First-principles data

formula; symmetry; system; functional; remark; result; measured
antifluorite Rb2Te; #225; -; PBE; -; "mass density 3.12 g/cm3; energy relative to the most stable decomposition products -163 meV per atom; cohesive energy (E_coh) 2.33 eV atom⁻¹"; Rb2Te (phase not stated): density = 3.62 g/cm³ (pycnometric)
CBr3F; #62; -; r²SCAN+D4; -; volume 26.3 Å³/atom; -
VMoBr6; P-6; -; r²SCAN+rVV10; -; net magnetization 0.00 μ_B/atom; -
Tl2PdBr5Cl; #79; -; r²SCAN+rVV10; -; enthalpy of formation -0.71 eV atom⁻¹; -
NaBaH3; #221; -; G₀W₀@r²SCAN; -; "minimum direct gap from r²SCAN-based G₀W₀ 4.76 eV; difference between the direct and fundamental band gaps (G0W0 from r2SCAN) 0.57 eV"; -
CuVO3; R3c; -; r2SCAN; -; volume 9.9 Å³/atom; -
Al3PS3; #7; -; r²SCAN+rVV10; -; volume 21.2 Å³/atom; -
Cs2AgSbCl6 double perovskite; Fm-3m; -; r2SCAN; -; volume 30.7 Å³/atom; volume = 30.32 Å³/atom (213 K, diffraction)
Li2DyErSe4; #166; -; HSE06; 4f levels left out; computed smallest direct band-gap energy E_g,dir 3.16 eV; -
LiCu3S2; #4; -; DD-r²SCANH with spin-orbit coupling; -; computed VBM–CBM gap 1.44 eV; -
U2Pt2In; #127; -; r2SCAN; -; enthalpy of formation -0.80 eV atom⁻¹; -
Cs3Ba6Ge2Cl7; #162; -; r2SCAN; -; "mass density 3.83 g/cm3; energy relative to the most stable decomposition products 21 meV per atom; cohesive energy (E_coh) 3.66 eV atom⁻¹"; -
Li2Mn3Cl2F8; Cm; -; r2SCAN; -; computed smallest direct band-gap energy E_g,dir 1.51 eV; -
LiMgRhCl6; #10; element: Li; r2SCAN; -; E_hull after complete Li extraction 69 meV per atom; -
CeNb2O6; #65; -; the free ion's multiplets; -; effective paramagnetic moment μ_eff of the isolated f-electron ion at 300 K 2.6 μB; -
LaMg2H7; #92; -; r2SCAN; -; volume 9.8 Å³/atom; -
Na2BiRuO6; #148; -; r2SCAN; -; volume 13.2 Å³/atom; -
Rb2ZrI6; #128; -; r²SCAN+rVV10; -; "mass density 4.51 g/cm3; energy relative to the most stable decomposition products -54 meV per atom; cohesive energy (E_coh) 3.22 eV atom⁻¹"; -
ZrNH; #216; compare: mixture; PBE; -; "V_atom (PBE) 10.54 Å³/atom; formation energy (DFT-PBE) -1.099 eV atom⁻¹"; -
FeCl4; #121; -; r²SCAN+U+rVV10; -; volume 24.9 Å³/atom; -
Be2ScF7; C2/m; -; r2SCAN; -; computed smallest direct band-gap energy E_g,dir 7.45 eV; -
Pb2SiO3Cl2; I4/m; -; r²SCAN+rVV10; -; "mass density 6.20 g/cm3; energy relative to the most stable decomposition products 22 meV per atom; cohesive energy (E_coh) 4.81 eV atom⁻¹"; -
Cs2PdI3Cl; #38; -; r²SCAN+rVV10; -; "mass density 4.20 g/cm3; energy relative to the most stable decomposition products 42 meV per atom; cohesive energy (E_coh) 2.93 eV atom⁻¹"; -
Al3SbO6; P-3; -; r²SCAN+rVV10; -; enthalpy of formation -2.87 eV atom⁻¹; -